formula & space group & system & measured & theory & volume [Å³ per atom] \\
\hline
V$_2$MoSn & Ama2, no. 40 & -0.75% biaxial strain in the (010) plane & - & DFT (r2SCAN) & 15.4 \\
HfZrTiTe$_6$ & Cm, no. 8 & +1% uniaxial strain along [010] & - & r2SCAN+D3(BJ) & 29.7 \\
NbTaInC & P-3m1, no. 164 & - & - & DFT (PBEsol) & 15.4 \\
AgCNSe & Pnnm, no. 58 & +2.4% biaxial strain in the (010) plane & - & SevenNet-l3i5 (machine-learned potential) & 24.9 \\
C$_{16}$H$_{24}$Cl$_2$N$_2$O$_4$ & P-1, no. 2 & -2% biaxial strain in the (001) plane & unstrained C16H24Cl2N2O4 (P-1): volume = 8.71 Å³/atom (100 K, diffraction) & HSE06+D3 & 8.5 \\
ordered Ta$_{1.5}$Nb$_{0.5}$Si & Cmcm, no. 63 & - & - & DFT (r2SCAN) & 16.1 \\
tetragonal Bi$_2$SnMg & I$\bar{4}$2d & under an applied pressure of 6 GPa & - & mBEEF & 32.9 \\
ordered Cd$_{0.25}$Zn$_{0.75}$Te & P-4m2, no. 115 & - & - & DFT (PBEsol) & 29.3 \\
rhombohedral S & - & at 2 GPa & S (R-3) at ambient pressure: volume = 24.10 Å³/atom (diffraction) & r2SCAN+D3(BJ) & 20.8 \\
NiWSb$_2$ & P6$_3$/mmc, no. 194 & - & - & BEEF-vdW & 19.3 \\
HfTa$_4$C$_3$N & Cm, no. 8 & - & - & PET-OMAD-S (machine-learned potential) & 12.1 \\
Ni$_3$S$_4$ & R-3m, no. 166 & - & Ni3S4 (Fd-3m): volume = 15.10 Å³/atom (diffraction) & vdW-DF2 & 17.4 \\
ordered CrSb$_{0.25}$P$_{1.75}$ & P1, no. 1 & at 20 GPa & - & DFT (PBEsol) & 12.0 \\
Zr3MnAl3Si2 & P-62m & - & - & DFT (r2SCAN) & 16.6 \\
Ba$_2$SrTi$_3$O$_9$ & Pm, no. 6 & - & - & DFT (PBEsol) & 12.4 \\
Ca2Ta2O7 & Fd-3m & +1% biaxial strain in the (001) plane & unstrained Ca2Ta2O7 (Fd-3m): volume = 12.67 Å³/atom (diffraction) & hybrid DFT (HSE06) & 13.1 \\